Simulation summary

We ran HSE06 on TiV$_3$C$_2$P$_2$ (P3m1, trigonal) and found that its D(E) averaged from about 0.4 eV below to about 0.4 eV above E$_F$ is 0.275 states/eV per atom.

When Ta4B3Sn (P63/mmc) is calculated with HISS, the D(E) averaged from about 0.4 eV below to about 0.4 eV above E$_F$ is 0.187 states/eV per atom.

We ran r2SCAN+rVV10 on Sn on the Ta site ($\mathrm{Sn_{Ta}}$) in TaS$_2$ (R-3m, rhombohedral) (substitution level 1/8) and found that its D(E) averaged from about 0.4 eV below to about 0.4 eV above E$_F$ is 0.455 states/eV per atom.

When Ta on the Hf site ($\mathrm{Ta_{Hf}}$) (6-fold site) in Hf$_5$Si$_4$ (P4$_1$2$_1$2, tetragonal) (substitution level 1/20) is calculated with optPBE-vdW, the D(E) averaged from about 0.4 eV below to about 0.4 eV above E$_F$ is 0.486 states/eV per atom.

When hexagonal Mn3Ge (P63/mmc) is calculated with r2SCAN, the D(E) averaged from about 0.4 eV below to about 0.4 eV above E$_F$ is 0.695 states/eV per atom, the spin polarization around the Fermi energy is -28.29 % and the maximum local spin moment is 3.546 μB. In experiments on it, the ordered moment is 2.2 μB (hexagonal, breathing kagome, for Mn, 10 K, polarized neutron diffraction).

We ran r2SCAN on Sr on the Ba site ($\mathrm{Sr_{Ba}}$) (site 2 of 2) in nine-layer rhombohedral BaRuO$_3$ (substitution level 1/6) and found that its D(E) averaged from about 0.4 eV below to about 0.4 eV above E$_F$ is 0.588 states/eV per atom.

We ran r2SCAN on a neutral Ge monovacancy ($\mathrm{V_{Ge}}$) in Sc$_3$ZnAl$_3$Ge$_2$ (P31m, trigonal) (periodic cell with 27 atoms) and found that its D(E) averaged from about 0.4 eV below to about 0.4 eV above E$_F$ is 0.507 states/eV per atom.

We ran HISS on W on the Ti site ($\mathrm{W_{Ti}}$) (next to 8 Ti and 4 Zn) in Ti$_4$AuZn (P4/mmm, tetragonal) (substitution level 1/16) and found that its D(E) averaged from about 0.4 eV below to about 0.4 eV above E$_F$ is 0.459 states/eV per atom.

We ran r2SCAN on Ca2Zn3Ga4Al (P-4m2) (remark: doubtful) and found that its D(E) averaged from about 0.4 eV below to about 0.4 eV above E$_F$ is 0.265 states/eV per atom.

When TaCo (Cmcm, orthorhombic) is calculated with HISS, the D(E) averaged from about 0.4 eV below to about 0.4 eV above E$_F$ is 0.582 states/eV per atom.

We ran HSE06 on Mn on the Ta site ($\mathrm{Mn_{Ta}}$) in TiTaRuCo (Pmmm, orthorhombic) (substitution level 1/8) and found that its D(E) averaged from about 0.4 eV below to about 0.4 eV above E$_F$ is 0.304 states/eV per atom, its spin polarization around the Fermi energy is 49.32 %, its total spin moment per cell is 17.11 μB and its maximum local spin moment is 4.127 μB.

We ran r2SCAN on ordered WGe$_{0.5}$Si$_{1.5}$ (P2$_1$/m, monoclinic) and found that its D(E) averaged from about 0.4 eV below to about 0.4 eV above E$_F$ is 0.127 states/eV per atom.

We ran PBEsol on Ge substituting for Al (11-fold site) in delta-Pd2Al3 (P-3m1) (1 in 27) and found that its D(E) averaged from about 0.4 eV below to about 0.4 eV above E$_F$ is 0.240 states/eV per atom.

When La on the Y site ($\mathrm{La_{Y}}$) (14-fold site) in Y$_4$RuPt$_3$ (P4/mmm, tetragonal) (substitution level 1/16) is calculated with PBEsol, the D(E) averaged from about 0.4 eV below to about 0.4 eV above E$_F$ is 0.447 states/eV per atom.

When Pd on the Ir site ($\mathrm{Pd_{Ir}}$) in VIr$_3$ (Pm-3m, cubic) (substitution level 1/24) is calculated with HSE06, the D(E) averaged from about 0.4 eV below to about 0.4 eV above E$_F$ is 0.369 states/eV per atom.

We ran r2SCAN on Zr on the Hf site ($\mathrm{Zr_{Hf}}$) (site 2 of 2) in BaHf$_3$N$_4$ (P6$_3$/mmc, hexagonal) (substitution level 1/18) and found that its D(E) averaged from about 0.4 eV below to about 0.4 eV above E$_F$ is 0.256 states/eV per atom.

When Au substituting for Al (site 4 of 4) in Mo3Al8 (C2/m) (1 in 24) is calculated with r2SCAN+SOC, the D(E) averaged from about 0.4 eV below to about 0.4 eV above E$_F$ is 0.286 states/eV per atom.

We ran PBEsol on Cu on the Ni site ($\mathrm{Cu_{Ni}}$) in V$_7$Ni (I4/mmm, tetragonal) (substitution level 1/4) and found that its D(E) averaged from about 0.4 eV below to about 0.4 eV above E$_F$ is 1.129 states/eV per atom.

We ran r2SCAN+rVV10 on TiAlTa$_2$C$_4$ (P2/m, monoclinic) and found that its D(E) averaged from about 0.4 eV below to about 0.4 eV above E$_F$ is 0.206 states/eV per atom.

When Se on the P site ($\mathrm{Se_{P}}$) (next to 2 Al and 2 In) in In$_2$Al$_4$N$_3$P$_3$ (Cm, monoclinic) (doped with 8.33% selenium) is calculated with r2SCAN, the D(E) averaged from about 0.4 eV below to about 0.4 eV above E$_F$ is 0.069 states/eV per atom.

When a neutral In monovacancy ($\mathrm{V_{In}}$) in WPt$_9$In$_2$ (P4/mmm, tetragonal) (periodic cell with 24 atoms) is calculated with HISS, the D(E) averaged from about 0.4 eV below to about 0.4 eV above E$_F$ is 0.439 states/eV per atom.

When Ag on the Cu site ($\mathrm{Ag_{Cu}}$) (next to 3 Co and 9 Cu) in CoNi$_4$Cu$_3$ (P3m1, trigonal) (doped with 16.7% silver) is calculated with TASK, the D(E) averaged from about 0.4 eV below to about 0.4 eV above E$_F$ is 0.954 states/eV per atom, the spin polarization around the Fermi energy is -71.64 % and the maximum local spin moment is 1.942 μB.

When HfPt$_6$Ag (P4/mmm, tetragonal) is calculated with r2SCAN, the D(E) averaged from about 0.4 eV below to about 0.4 eV above E$_F$ is 0.756 states/eV per atom.

When a neutral C interstitial in Hf8Ga2C3N3 (P-3m1) (48-atom cell) is calculated with vdW-DF3-opt2, the D(E) averaged from about 0.4 eV below to about 0.4 eV above E$_F$ is 0.289 states/eV per atom.